Computed values

β-K2SO4-type Ba<sub>2</sub>SiO<sub>4</sub>
functional: vdW-DF3-opt2
atomic volume: 15.8 Å³/atom
measured: volume 15.84 Å³/atom (diffraction)

orthorhombic GeS [Pnma]
functional: r2SCAN meta-GGA
calculated minimum direct band gap: 1.36 eV
measured: smallest direct gap 1.6 eV (single crystal, room-temperature absorption)

BaCoF<sub>4</sub> (barium cobalt fluoride) [Cmc2<sub>1</sub>]
functional: r2SCAN+U
atomic volume: 14.9 Å³/atom
measured: volume 15.11 Å³/atom (296 K, diffraction)

chalcopyrite CdGeAs<sub>2</sub> [I-42d]
functional: r2SCANh
lattice parameter a: 5.966 Å
cell length c: 11.260 Å
measured: a = 5.943, c = 11.217 Å (chalcopyrite, 298 K)

orthorhombic YFeO<sub>3</sub> [Pnma]
functional: PBE0
atomic volume: 11.2 Å³/atom
measured: volume 11.19 Å³/atom (diffraction)

CeWO<sub>4</sub>Cl [Pc]
functional: r2SCAN+D3
atomic volume: 15.7 Å³/atom
measured: volume 15.78 Å³/atom (298 K, diffraction)

LiMnPO4 [Pnma]
functional: DFT (PBEsol)
remark: in its own antiferromagnetic order
magnetic moment: 0.00 Bohr magnetons per atom

B19 TiPd
functional: revPBE+D3
magnetic moment: 0.00 Bohr magnetons per atom